{"compound": "Hf3InN", "space_group": "No. 221", "method": "SCAN", "E_form [eV per atom]": -0.84}
{"compound": "SrCa3Mg6Ga2", "space_group": "No. 160", "method": "DFT (LDA)", "E_form [eV per atom]": -0.22}
{"compound": "Re2MoS4Se2", "space_group": "P-6m2", "method": "optB86b-vdW", "remark": "doubtful: it includes the strain energy of another functional's geometry", "E_form [eV per atom]": -0.48}
{"compound": "Pb4Zn2Se3Te3", "space_group": "No. 8", "method": "AM05", "remark": "doubtful: it includes the strain energy of another functional's geometry", "E_form [eV per atom]": -0.37}
{"compound": "RbKS5", "space_group": "No. 8", "method": "DFT-PBEsol", "E_form [eV per atom]": -0.62}
{"compound": "SnGe7C4", "space_group": "No. 156", "method": "hybrid DFT (HSE06)", "E_form [eV per atom]": 0.66}
{"compound": "TiCu", "space_group": "No. 65", "experiment": "TiCu (P4/nmm): formation enthalpy -22.25 kJ/mol (calorimetry)", "method": "DFT (LDA)", "remark": "doubtful: it includes the strain energy of another functional's geometry", "E_form [eV per atom]": -0.06}
{"compound": "Au4CuIn", "space_group": "No. 12", "method": "r2SCAN+SOC", "E_form [eV per atom]": -0.08}
{"compound": "LiTiRuP", "space_group": "No. 216", "method": "DFT-PBEsol", "E_form [eV per atom]": -0.72}
{"compound": "BaSrZr2O6", "space_group": "I-42m", "method": "DFT-PBEsol", "E_form [eV per atom]": -3.37}
{"compound": "AlRhPdZn", "space_group": "No. 216", "method": "r2SCAN+rVV10", "E_form [eV per atom]": -0.80}
{"compound": "MgCd2HgSe4", "space_group": "No. 121", "method": "hybrid DFT (HSE06)", "E_form [eV per atom]": -0.81}
{"compound": "W2TiAl", "space_group": "No. 131", "method": "TM", "E_form [eV per atom]": -0.12}
{"compound": "W2CoIrNi2Si6", "space_group": "No. 42", "method": "DFT (r2SCAN)", "E_form [eV per atom]": -0.19}
{"compound": "SnWO5", "space_group": "No. 8", "method": "optB86b-vdW", "remark": "doubtful: it includes the strain energy of another functional's geometry", "E_form [eV per atom]": -1.94}
{"compound": "CuInSn", "space_group": "No. 216", "method": "PET-OMAD-S (machine-learned potential)", "E_form [eV per atom]": -0.03}